crystal; symmetry; system; method; remark; result; experimental value
Pb2ZrNbO6; #225; -; DFT (PBEsol); -; atomic volume 13.7 A^3/atom; -
Zr3S2Se4; -; nanosheet, on the lattice of Sn3S2Se4; DFT-LDA; -; calculated smallest valence-to-conduction band gap at the same k-point 0.737 eV; -
zincblende indium arsenide; #216; -; SevenNet-l3i5 (machine-learned potential); without LO-TO splitting; highest-frequency Γ mode without LO–TO splitting 197 cm⁻¹; highest zone-centre phonon = 217.3 cm⁻¹ (zinc blende, 300 K, Raman)
CoNiCu2; P3m1; -; EAM (force field); without LO-TO splitting; highest-frequency Γ mode without LO–TO splitting 299 cm⁻¹; -
Au3Sb; #25; -; DFT (PBEsol); -; atomic volume 19.1 A^3/atom; -
SnSiO4; Cmmm; -3% biaxial strain in the (001) plane, other dimensions held; DFT (PBE); -; "lowest zone-centre optic mode frequency (negative when imaginary) 97.82 cm⁻¹; average electronic part of the relative permittivity 3.982"; -
TaW2Mo; #10; -; DFT (PBEsol); -; "cell parameter a 2.757 Å; b 4.493 Å; unit-cell parameter c 5.250 Å; crystal density 16.73 g cm⁻³; mean NN distance 2.738 Å; conventional-cell β 100.3 °"; -
Cd5ZnS6; #146; -3% biaxial strain in the (0001) plane, other dimensions held; PBE+D3(BJ); -; calculated bandgap energy 1.37 eV; -
HfZrN2; #166; -1.5% biaxial strain in the (0001) plane; PET-OMAD-S (machine-learned potential); -; "elastic strain energy 6.150 meV per atom; mean in-plane stress σ_∥ (positive = tensile) -5.711 GPa"; -
W2CrOsO12; #44; -; PET-OMat-S (machine-learned potential); -; bulk modulus B 145 GPa; -
Cr3Pb; #223; -; DFT (PBEsol); doubtful; bulk modulus B 203 GPa; -
Sr2SbNbO6; #123; -; PET-OMat-S (machine-learned potential); -; lowest zone-centre optic mode frequency (negative when imaginary) -102.6 cm⁻¹; -